Computed values

Within PET-OMat-S (machine-learned potential), HfZr2VN4 [Pmm2] is found to have a bulk modulus of 234 GPa.

TiGeC2 [#186] (-0.8% (0001) biaxial strain) was studied in PBE0, where its computed band gap equals 2.60 eV.

Within BLYP, B2AsSb [#160] (remark: doubtful: it includes the strain energy of another functional's geometry) is found to have a formation energy of 0.26 eV/atom.

InAl5N6 [P3m1] (at 20 GPa) was studied in PBEsol, where its lattice constant a equals 3.082 Å, its lattice constant c equals 15.00 Å, its density equals 4.493 g/cm³, its mean distance to the nearest neighbour equals 1.855 Å, its shortest distance from N to its first shell of neighbours equals 1.823 Å and its longest distance from N to its first shell of neighbours equals 2.014 Å.

Within PBEsol, TaScBa2O6 [#123] (+1.5% [100] uniaxial strain) (remark: doubtful) is found to have a mean electronic relative permittivity of 5.166 and a long-wavelength refractive index (mean over directions) of 2.273.

Measurements on BaTiO3 (R3m) find a volume of 12.83 Å³/atom (diffraction). Within MACE-MPA-0 (machine-learned potential), barium titanium oxide (BaTiO3) [#6] is found to have a volume of 13.5 Å³/atom.

GaSc4Y3N8 [#47] (-1% [100] uniaxial strain) was studied in PBEsol, where its volume equals 12.2 Å³/atom.

In experiments on unstrained CdSe (P63mc), the hole mass is 0.6 m_e. sphalerite-type cadmium(II) selenide (-1% (001) biaxial strain) was studied in r²SCAN+rVV10, where its hole mass (harmonic mean over directions) equals 0.218 m_e, its energy relative to the unstrained cell equals 0.727 meV/atom and its mean in-plane stress, positive in tension equals -0.405 GPa.

Sr2ZrPbO6 [Pmm2] (at 6 GPa) was studied in PBEsol, where its mean electron effective mass equals 0.28 m_e.

An ultrathin sheet of bismuth trisulfide (Bi2S3) (-1% equibiaxial in-plane strain) was studied in PBE0@PBE, where its computed smallest direct gap equals 2.681 eV.

AlBN2 [#160] (+1% [0001] uniaxial strain) was studied in PBEsol, where its energy relative to the unstrained cell equals 1.560 meV/atom and its uniaxial stress, positive in tension equals 6.314 GPa.

SnTi3 [#225] was studied in PET-OMat-S (machine-learned potential), where its volume equals 18.0 Å³/atom.

Within PBEsol, SnTiZn2O6 [#146] (+1% [0001] uniaxial strain) is found to have an energy relative to the unstrained cell of 0.586 meV/atom and a uniaxial stress, positive in tension of 1.956 GPa.

SnSiSe4 [C2] (-0.5% biaxial strain in the (001) plane) was studied in MACE-MPA-0 (machine-learned potential), where its energy relative to the unstrained cell equals 0.187 meV/atom and its mean in-plane stress, positive in tension equals -0.183 GPa.

Within PBEsol, IrTaO4 [#14] (using the TaNbO4 cell parameters) is found to have a mean distance to the nearest neighbour of 2.002 Å and a mean distance from the Ir site to its 6 nearest neighbours of 2.066 Å.

Within PBEsol, Ga3PSb2 [#44] (remark: doubtful: the gap is so narrow that the bands may be crossed or inverted) is found to have a computed band gap of 0.13 eV.

Within Stillinger-Weber (force field), Zn3S2Se [#186] is found to have a volume of 20.9 Å³/atom.

Sn8AuPd [#21] (+1.6% [010] uniaxial strain) was studied in rSCAN (remark: doubtful), where its density of states within about 0.2 eV of the Fermi level equals 0.392 states/eV per atom.

MoRe2O9 [#139] (I4/mmm atomic arrangement with 56% mixed pairs) was studied in PBE, where its volume equals 13.6 Å³/atom.

Within r²SCAN, Pb2ZrTaO6 [P4/mmm] (-2.25% biaxial strain in the (001) plane) is found to have a strain normal to the (001) plane of 1.540 %.

monoclinic dicopper tin trisulfide (-1.2% [010] uniaxial strain) was studied in PBEsol, where its longest distance from Sn to its first shell of neighbours equals 2.513 Å and its mean transverse strain equals 0.397 %.

Within PBE, LaSnPd2 [P4/mmm] is found to have a density of 8.938 g/cm³, a mean distance to the nearest neighbour of 3.055 Å, a lattice constant a of 4.852 Å, a lattice constant c of 3.713 Å and a mean distance from the Pd site to its 12 nearest neighbours of 3.180 Å.

Within LDA, yttrium orthotantalate (YTaO4) [#31] (remark: doubtful) is found to have a hole mass (harmonic mean over directions) of 4.591 m_e.

In the lab, HfO2 (phase not stated) shows a static permittivity of 25 (bulk value). t-hafnium dioxide was studied in PBEsol, where its static dielectric constant equals 53.9.